{"compound": "hexagonal CoMnO6Y2", "space_group": "P-6m2, No. 187", "method": "DFT (LDA)", "largest on-site spin moment [μ_B]": 3.524}
{"compound": "beta-cristobalite SiO2", "space_group": "I-42d", "system": "+1.5% biaxial strain in the (001) plane", "method": "GLLB-SC", "calculated smallest direct gap [eV]": 10.04, "lab value": "unstrained SiO2 (P42/mnm): optical gap = 8.75 eV (single crystal, 290 K, optical absorption threshold)"}